Computed values

Formula; Space group; System; Method; Remark; Mean atomic volume [Å3/atom]; measured
C4 Mo3 Ta1; Pm-3m; -; rVV10; -; 10.8; -
Al1 Ga1 In2 O1 S5; Cm; -; r²SCAN; -; 19.3; -
C2 Ge2 Si3 Ta1; Cm; -; PET-OMAD-S (machine-learned potential); -; 14.2; -
Cd1 Cl2; R-3m; -; PBE+D3(BJ); -; 25.0; volume 24.94 Å³/atom (diffraction)
Cd1 Mg1 S2; P3m1; -; PBE+D3(BJ); doubtful: the cell isn't fully relaxed; 24.0; -
Ge3 O8 Si1; Immm; -1.5% biaxial strain parallel to (001); GGA-PBEsol; -; 8.8; -
Au1 Cl2 Na1; P4/mmm; -; SevenNet-0 (machine-learned potential); -; 21.9; -
As1 Cl4 N2 P1; Cm; +4.5% uniaxial strain parallel to [010]; PET-MAD-S 1.6+D3(BJ) (machine-learned potential); -; 24.6; -
Al3 Co1 Cu2; P4/mmm; -; PET-OMat-S (machine-learned potential); -; 12.7; -
S1 Se1 W1; P-3m1; -; GFN1-xTB (tight binding); -; 17.9; -
Hf1 Pt1 S4; P2/m; +1.6% biaxial strain parallel to (001); MACE-MPA-0+D3(BJ) (machine-learned potential); -; 20.4; -
Cu1 Se4 W1; P2/m; -; LDA; -; 20.0; -
Pb2HfTaO6; P4/mmm; +0.5% biaxial strain in the (001) plane; PET-OMAD-S (machine-learned potential); -; 13.6; -
C3 Nb2 W2; I4/mmm; -; GGA-PBEsol; -; 11.8; -
rock-salt ScN; Fm-3m; +3.6% biaxial strain in the (001) plane; WC; -; 11.8; unstrained ScN (Fm-3m): volume 11.46 Å³/atom (diffraction)
Mg1 Se2 Zn1; P3m1; P3m1 ordering, 38% unlike pairs; GGA-PBEsol; -; 24.8; -